First-principles data

We ran PBE on Ni2GeSi (Pmn21) (+2% uniaxial strain along [100], other dimensions held) and found that its density of states within about 0.2 eV of the Fermi level is 0.285 states/eV per atom, its energy relative to the unstrained cell is 3.258 meV/atom and its uniaxial stress, positive in tension is 3.943 GPa. We ran LDA on Ge5Si2C (P3m1, No. 156) (+3% uniaxial strain parallel to [11-20]) and found that its density of states within about 0.2 eV of the Fermi level is 0.069 states/eV per atom, its energy relative to the unstrained cell is 7.212 meV/atom and its uniaxial stress, positive in tension is 4.181 GPa. When CoNi3Ge2Si2 (P4mm, No. 99) is calculated with PBE, the density of states within about 0.2 eV of the Fermi level is 0.223 states/eV per atom. When TaSi2CGe2 (P3m1, No. 156) (at the lattice parameters of PbSi2CGe2) is calculated with PBEsol, the density of states within about 0.2 eV of the Fermi level is 0.463 states/eV per atom. When ZrTi3N4 (R-3m, No. 166) is calculated with r²SCAN, the density of states within about 0.2 eV of the Fermi level is 0.382 states/eV per atom. We ran r2SCAN+D4 on BaCu (Pm-3m, No. 221) and found that its density of states within about 0.2 eV of the Fermi level is 0.906 states/eV per atom and its mean Fermi velocity is 5.410 10⁵ m/s. When Hf3Ni (P6_3/mmc, No. 194) (pressure: 5 GPa) is calculated with optB88-vdW, the density of states within about 0.2 eV of the Fermi level is 1.055 states/eV per atom. When Ag3Cu3Sn2 (R-3m) is calculated with PBE, the density of states within about 0.2 eV of the Fermi level is 0.243 states/eV per atom. We ran LDA (VWN) on WHfCN (P4/mmm, No. 123) and found that its density of states within about 0.2 eV of the Fermi level is 0.491 states/eV per atom and its mean Fermi velocity is 6.449 10⁵ m/s. When Pt3PdSi4 (Pm, No. 6) (-0.75% uniaxial strain parallel to [100]) is calculated with RPBE+SOC, the density of states within about 0.2 eV of the Fermi level is 0.236 states/eV per atom. We ran GFN1-xTB (tight binding) on an atomically thin sheet of NbW2S5Se (uniaxial strain of +1.5% parallel to the shortest primitive vector) and found that its density of states within about 0.2 eV of the Fermi level is 0.613 states/eV per atom, its energy relative to the unstrained cell is 1.594 meV/atom and its uniaxial stress, positive in tension is 1.229 N/m. We ran PBEsol on HfTi3Si2Ge2 (Pm, No. 6) (+2% uniaxial strain parallel to [100]) and found that its density of states within about 0.2 eV of the Fermi level is 0.291 states/eV per atom, its energy relative to the unstrained cell is 4.351 meV/atom and its uniaxial stress, positive in tension is 4.790 GPa. When PtMn3 (Pm-3m, No. 221) is calculated with PBEsol, the density of states within about 0.2 eV of the Fermi level is 1.186 states/eV per atom, the spin polarisation near the Fermi level is 17.46 % and the largest spin moment on one atom is 0.614 μB. Measurements on it find an ordered moment of 3 μB (for Mn, 77 K, neutron powder diffraction). When SrRuO3 (I4/mcm, No. 140) (biaxially strained by +2.4% in the (001) plane) is calculated with PBEsol, the density of states within about 0.2 eV of the Fermi level is 0.639 states/eV per atom, the spin polarisation near the Fermi level is -21.15 % and the largest spin moment on one atom is 1.137 μB. As measured, SrRuO3 (Pnma) has an ordered moment of 1.4 μB (for Ru, at a low temperature, by neutron diffraction, on a powder). We ran PBE on Li2MgSiGe2 (R3m, No. 160) and found that its density of states within about 0.2 eV of the Fermi level is 0.211 states/eV per atom. When HfTaSi (Amm2, No. 38) is calculated with PBE, the density of states within about 0.2 eV of the Fermi level is 0.709 states/eV per atom.